[DFT-PBEsol] monoclinic CoCu₄ (C2/m): a = 4.318 angstrom, b lattice parameter = 2.493 angstrom, unit-cell parameter c = 10.42 angstrom, volumetric mass density = 9.356 g/cm^3, ⟨dNN⟩ = 2.493 angstrom, mean bond length at the Cu site for 12-fold coordination = 2.507 angstrom
[DFT-HSE06] trigonal Rb₂LiIrI₆ (P-3m1), 2 GPa: a = 7.722 angstrom, unit-cell parameter c = 6.677 angstrom, volumetric mass density = 5.450 g/cm^3, ⟨dNN⟩ = 2.911 angstrom, shortest Rb–X distance (X in the first shell) = 3.793 angstrom, maximum first-shell bond length around rubidium = 3.861 angstrom
[DFT-PBEsol] tetragonal CsNaCdS₂ (I-4m2): a = 4.385 angstrom, unit-cell parameter c = 14.06 angstrom, volumetric mass density = 4.085 g/cm^3, ⟨dNN⟩ = 2.851 angstrom
[DFT-r2SCAN] orthorhombic HfRhNiCu (Pmmm), +0.8% (001) biaxial strain: a = 3.625 angstrom, b lattice parameter = 3.917 angstrom, unit-cell parameter c = 3.920 angstrom, volumetric mass density = 12.04 g/cm^3, ⟨dNN⟩ = 2.669 angstrom, shortest Cu–X distance (X in the first shell) = 2.669 angstrom
[r²SCAN+D3(BJ)] trigonal AsP (P-3m1), 4 GPa: a = 3.378 angstrom, unit-cell parameter c = 7.967 angstrom, volumetric mass density = 4.468 g/cm^3, ⟨dNN⟩ = 2.347 angstrom, shortest P–X distance (X in the first shell) = 2.347 angstrom, maximum first-shell bond length around phosphorus = 2.347 angstrom
[DFT-r2SCAN] trigonal InAlWO₆ (P-31c), +3% (0001) biaxial strain: a = 5.132 angstrom, unit-cell parameter c = 8.928 angstrom, volumetric mass density = 6.877 g/cm^3, ⟨dNN⟩ = 1.961 angstrom, shortest Al–X distance (X in the first shell) = 1.929 angstrom, maximum first-shell bond length around aluminum = 1.929 angstrom
[DFT-r2SCAN] B2 CoHf (Pm-3m): a = 3.170 angstrom, volumetric mass density = 12.38 g/cm^3, ⟨dNN⟩ = 2.745 angstrom, mean bond length at the Hf site for 8-fold coordination = 2.745 angstrom [lab value: a = 3.165 Å (primitive cubic, powder, mechanically alloyed)]
[DFT-r2SCAN] wurtzite gallium phosphide, +3% (11-20) biaxial strain: a = 3.915 angstrom, unit-cell parameter c = 6.525 angstrom, volumetric mass density = 3.947 g/cm^3, ⟨dNN⟩ = 2.378 angstrom, shortest P–X distance (X in the first shell) = 2.378 angstrom, maximum first-shell bond length around phosphorus = 2.426 angstrom [lab value: GaP (P63mc): a = 3.842, c = 6.335 Å (nanostructure, synchrotron X-ray diffraction); unstrained GaP (cubic -43m, F-43m): density = 4130 kg/m³]
[DFT-r2SCAN] Fe2CoPt2Ni (P4mm): a = 2.678 angstrom, unit-cell parameter c = 10.81 angstrom, volumetric mass density = 13.26 g/cm^3, ⟨dNN⟩ = 2.580 angstrom
[DFT-r2SCAN] Al8NP7 (P-4m2), at 6 GPa: a = 7.415 angstrom, unit-cell parameter c = 5.195 angstrom, volumetric mass density = 2.597 g/cm^3, ⟨dNN⟩ = 2.188 angstrom, shortest Al–X distance (X in the first shell) = 1.950 angstrom, maximum first-shell bond length around aluminum = 2.339 angstrom
[DFT-HSE06] trigonal LaYCN₂O₂ (P3m1), 15 GPa: a = 3.712 angstrom, unit-cell parameter c = 8.045 angstrom, volumetric mass density = 5.185 g/cm^3, ⟨dNN⟩ = 1.789 angstrom, shortest N–X distance (X in the first shell) = 1.211 angstrom, maximum first-shell bond length around nitrogen = 1.214 angstrom
[DFT-r2SCAN] YZnSn2 (P4/nmm), -0.5% biaxial strain in the (001) plane: a = 4.315 angstrom, unit-cell parameter c = 9.941 angstrom, volumetric mass density = 7.029 g/cm^3, ⟨dNN⟩ = 2.938 angstrom, shortest Sn–X distance (X in the first shell) = 2.783 angstrom, maximum first-shell bond length around tin = 3.291 angstrom
[DFT-r2SCAN] tetragonal Ba₄PbO₅ (I4): a = 8.592 angstrom, unit-cell parameter c = 5.590 angstrom, volumetric mass density = 6.732 g/cm^3, ⟨dNN⟩ = 2.587 angstrom, shortest Pb–X distance (X in the first shell) = 2.150 angstrom, maximum first-shell bond length around lead = 2.150 angstrom
[DFT-r2SCAN] Pt5SnSb (P4/mmm): a = 4.005 angstrom, unit-cell parameter c = 7.680 angstrom, volumetric mass density = 16.39 g/cm^3, ⟨dNN⟩ = 2.735 angstrom
[DFT-r2SCAN] In4PSb3 (R3m), -3% biaxial strain in the (0001) plane: a = 4.388 angstrom, unit-cell parameter c = 45.19 angstrom, volumetric mass density = 5.657 g/cm^3, ⟨dNN⟩ = 2.695 angstrom, shortest Sb–X distance (X in the first shell) = 2.760 angstrom, maximum first-shell bond length around antimony = 2.836 angstrom
[DFT-r2SCAN] trigonal BaMgO₂ (P3₁21): a = 5.902 angstrom, unit-cell parameter c = 6.752 angstrom, volumetric mass density = 4.736 g/cm^3, ⟨dNN⟩ = 2.132 angstrom
[DFT-r2SCAN] CaF2 (Fm-3m), -0.75% uniaxial strain along [111]: a = 5.447 angstrom, volumetric mass density = 3.210 g/cm^3, ⟨dNN⟩ = 2.348 angstrom, shortest F–X distance (X in the first shell) = 2.348 angstrom, maximum first-shell bond length around fluorine = 2.362 angstrom, mean transverse normal strain = 0.244 % [lab value: unstrained CaF2 (Fm-3m): a = 5.45 Å; unstrained CaF2 (cubic, Fm-3m): density = 3.18 g/cm³ (293 K)]
[DFT-r2SCAN] ScZn2 (P-62m): a = 7.047 angstrom, unit-cell parameter c = 3.552 angstrom, volumetric mass density = 5.729 g/cm^3, ⟨dNN⟩ = 2.654 angstrom
[DFT-r2SCAN] rhombohedral Ir₂CuAl₄ (R-3m): a = 4.212 angstrom, unit-cell parameter c = 19.96 angstrom, volumetric mass density = 9.027 g/cm^3, ⟨dNN⟩ = 2.503 angstrom, shortest Ir–X distance (X in the first shell) = 2.477 angstrom, maximum first-shell bond length around iridium = 2.882 angstrom
[DFT-r2SCAN] La2O2S (I4/mmm): a = 3.960 angstrom, unit-cell parameter c = 12.56 angstrom, volumetric mass density = 5.766 g/cm^3, ⟨dNN⟩ = 2.554 angstrom, mean bond length at the S site for 22-fold coordination = 3.695 angstrom [lab value: La2O2S (P-3m1): density = 5.77 g/cm³]
[DFT-r2SCAN] rhombohedral Cd₂Zn₂S₃Te (R3m), -3% (0001) biaxial strain: a = 3.953 angstrom, unit-cell parameter c = 41.72 angstrom, volumetric mass density = 5.112 g/cm^3, ⟨dNN⟩ = 2.427 angstrom, shortest S–X distance (X in the first shell) = 2.317 angstrom, maximum first-shell bond length around sulfur = 2.504 angstrom
[DFT-r2SCAN] L12 MnNi₃: a = 3.548 angstrom, volumetric mass density = 8.587 g/cm^3, ⟨dNN⟩ = 2.509 angstrom [lab value: a = 3.59 Å (L1_2)]
[r²SCAN+rVV10] SnTe (Pnma), -1% biaxial strain in the (100) plane: a = 12.28 angstrom, b lattice parameter = 4.376 angstrom, unit-cell parameter c = 4.722 angstrom, volumetric mass density = 6.450 g/cm^3, ⟨dNN⟩ = 2.948 angstrom, shortest Te–X distance (X in the first shell) = 2.948 angstrom [lab value: unstrained SnTe (cubic, Fm-3m): density = 6.45 g/cm³]
[DFT-HSE06] monoclinic Cs₄AuHCl₂ (P2/m): a = 8.638 angstrom, b lattice parameter = 4.967 angstrom, unit-cell parameter c = 8.633 angstrom, volumetric mass density = 3.802 g/cm^3, ⟨dNN⟩ = 3.485 angstrom, conventional-cell β = 109.3 deg